niobium(III) nitride in Fm3̄m; PBEsol; elastic modulus C44: 85.50 GPa; Poisson's ratio from the Hill-averaged bulk and shear moduli: 0.311; aggregate compressional wave velocity V_P: 7.923 km s⁻¹; polycrystalline transverse sound velocity: 4.153 km s⁻¹; Debye characteristic temperature from elastic data: 631.8 K; vs experiment: C44 = 117 GPa (295 K, neutron scattering), Poisson's ratio = 0.26 (sound velocity), Debye temperature = 363 K (calorimetric, heat capacity); NbN (hexagonal epsilon-NbN, P63/mmc): longitudinal speed of sound = 8.77 km/s (ceramic, 300 K, ultrasonic interferometry), transverse speed of sound = 4.91 km/s (ceramic, 300 K, ultrasonic interferometry)